Simulation summary

When Co2NiCu2 in C2/m (+1% uniaxial strain along [010]) is calculated with optPBE-vdW, the density of states within about 0.2 eV of the Fermi level is 1.053 states/eV per atom, the spin polarisation near the Fermi level is -68.49 % and the largest spin moment on one atom is 1.524 μB.
When Ba2MgMnO6 in Fm-3m is calculated with GGA-PBEsol, the density of states within about 0.2 eV of the Fermi level is 0.543 states/eV per atom, the spin polarisation near the Fermi level is 87.79 % and the largest spin moment on one atom is 1.157 μB.
When PtNi7 in Cmmm is calculated with TM, the density of states within about 0.2 eV of the Fermi level is 1.363 states/eV per atom, the spin polarisation near the Fermi level is -77.89 % and the largest spin moment on one atom is 0.712 μB.
We ran HSE on Ru7Ga3 in C2/m and found that its density of states within about 0.2 eV of the Fermi level is 0.383 states/eV per atom.
When Zr3S4Te2 in P3m1 (at 3 GPa) is calculated with vdW-DF2, the density of states within about 0.2 eV of the Fermi level is 0.259 states/eV per atom.
When CaMg3La2Pt4 in C222 is calculated with SCAN, the density of states within about 0.2 eV of the Fermi level is 0.497 states/eV per atom.
When Pd3In4 in R-3m is calculated with GGA-PBEsol, the density of states within about 0.2 eV of the Fermi level is 0.417 states/eV per atom.
When FeNi5 in Cmmm (on the lattice of FePd5) is calculated with r2SCAN+rVV10, the density of states within about 0.2 eV of the Fermi level is 0.797 states/eV per atom, the spin polarisation near the Fermi level is -62.12 % and the largest spin moment on one atom is 3.379 μB.
When Y4Cu2ZnGa in R-3m is calculated with LDA, the density of states within about 0.2 eV of the Fermi level is 0.962 states/eV per atom.
We ran HSE on HfCu4Zn in F-43m and found that its density of states within about 0.2 eV of the Fermi level is 0.107 states/eV per atom.
When manganese monogermanide (MnGe) in P213 (+2% biaxial strain in the (111) plane, other dimensions held) is calculated with GGA-PBEsol, the density of states within about 0.2 eV of the Fermi level is 0.559 states/eV per atom, the spin polarisation near the Fermi level is -3.22 %, the largest spin moment on one atom is 2.122 μB, the energy relative to the unstrained cell is 10.15 meV/atom and the mean in-plane stress, positive in tension is 6.479 GPa. In experiments on unstrained MnGe (B20, P213), the ordered moment is 1.81 μB (for Mn, neutron powder diffraction).
When Ta2Mn in I4/mmm is calculated with rMS-RPBEl, the density of states within about 0.2 eV of the Fermi level is 0.368 states/eV per atom and the mean Fermi velocity is 6.497 10⁵ m/s.